DFT results

According to DFT-PBE, cubic Mg4SnSiO8 [No. 216] (-1.5% biaxial strain in the (001) plane) has a volume of 10.5 A^3/atom. At the SevenNet-l3i5 (machine-learned potential) level, cubic Fe3Sb [No. 221] shows a volume of 13.6 A^3/atom. According to DFT-PBEsol, TaMo [Cmmm] (-0.8% biaxial strain in the (001) plane) has a volume of 16.2 A^3/atom. According to r2SCAN+rVV10, orthorhombic Sn2SSe [No. 38] has a volume of 25.2 A^3/atom. According to DFT (LDA), ZrTi7Si8 [Pmmm] has a volume of 14.3 A^3/atom. According to DFT (LDA), Au3CuSn4 [C2/m] (-1% biaxial strain in the (001) plane) has a volume of 20.7 A^3/atom. At the PET-OMat-S (machine-learned potential) level, orthorhombic Cu2NiSn [No. 63] (+0.5% biaxial strain in the (001) plane) shows a volume of 13.9 A^3/atom. Experimentally, unstrained Cu2NiSn (Fm-3m) has a volume of 13.26 Å³/atom (diffraction). At the SevenNet-l3i5 (machine-learned potential) level, monoclinic AlInGa2O6 [No. 8] shows a volume of 11.8 A^3/atom. At the PET-OMAD-S+D3(BJ) (machine-learned potential) level, hexagonal RbLiS [No. 194] shows a volume of 22.8 A^3/atom. Experiment gives RbLiS (P4/nmm) a volume of 23.67 Å³/atom (diffraction). According to PET-MAD-S 1.6 (machine-learned potential), GaB2P3 [P3m1] has a volume of 14.3 A^3/atom. At the MACE-MPA-0 (machine-learned potential) level, PbTiO2Te [I4mm] (remark: doubtful: it relaxed to a cell whose proportions differ from the given one's by over 8%) shows a volume of 18.5 A^3/atom. According to DFT-PBEsol, monoclinic Co2Pt5RuSi8 [No. 8] has a volume of 13.8 A^3/atom. According to rev-vdW-DF2, trigonal ReSnTe4 [No. 156] has a volume of 28.3 A^3/atom. At the PBE+D3(BJ) level, monoclinic MoReS2Se2 [No. 8] (-0.8% uniaxial strain along [010]) shows a volume of 18.2 A^3/atom. At the PET-OMat-S (machine-learned potential) level, trigonal Y2Ga5BN8 [No. 156] (at 9 GPa) shows a volume of 11.9 A^3/atom. At the Stillinger-Weber (force field) level, wurtzite ZnTe shows a volume of 28.4 A^3/atom. When it is measured, the volume is 27.59 Å³/atom (diffraction). According to SevenNet-l3i5 (machine-learned potential), tetragonal In3Sb2As [No. 119] has a volume of 34.2 A^3/atom. At the PET-OMat-S (machine-learned potential) level, hexagonal TaNbC2 [No. 187] (+2% uniaxial strain along [11-20]) shows a volume of 13.3 A^3/atom. According to DFT-PBE, Au4In3Sn [Pmm2] (-3% biaxial strain in the (010) plane) has a volume of 21.8 A^3/atom. According to DFT-r2SCAN, trigonal Pd4Au3Ag2In3 [No. 164] (at 3 GPa) has a volume of 16.9 A^3/atom. According to PET-OMAD-S (machine-learned potential), trigonal Cd3MgSe3Te [No. 156] has a volume of 29.3 A^3/atom. According to PBE+D3(BJ), trigonal Ga4TeSeS2 [No. 156] has a volume of 24.4 A^3/atom. According to PET-MAD-S 1.6 (machine-learned potential), rhombohedral PdAu [No. 166] (-1% biaxial strain in the (0001) plane) has a volume of 16.2 A^3/atom. According to MACE-MPA-0 (machine-learned potential), monoclinic Ti2ZrMoSi4 [No. 6] (+1.2% uniaxial strain along [100]) has a volume of 15.4 A^3/atom.